DFT results

| Compound | Space group | Case | lab value | Theory | Volume [Å3/atom] |
|---|---|---|---|---|---|
| C9H6FeO8 | P-1 | - | volume 11.81 Å³/atom (100 K, diffraction) | r2SCAN+D3(BJ) | 11.5 |
| monoclinic PtTi2Se6 | C2/m, No. 12 | - | - | rVV10 | 23.2 |
| YAlO3 | Pnma | - | YAlO3 (P63/mmc): volume 12.34 Å³/atom (diffraction) | PET-MAD-S 1.6 (machine-learned potential) | 10.2 |
| Rh3Pb2S2 | R-3m | - | - | optB88-vdW | 19.9 |
| tetragonal Co3Mn | P4/mmm, No. 123 | - | - | MACE-MPA-0 (machine-learned potential) | 11.6 |
| zircon-type HfSiO4 | - | -1% uniaxial strain along [001] | unstrained HfSiO4 (I41/amd): volume 10.73 Å³/atom (diffraction) | r²SCAN | 10.6 |
| D0a Ni3Ta | - | -2% uniaxial strain along [100] | unstrained Ni3Ta (Pmmn): volume 12.34 Å³/atom (diffraction) | EAM (force field) | 11.8 |
| rhombohedral V2Ti2C3N | R-3m, No. 166 | - | - | HSE | 9.1 |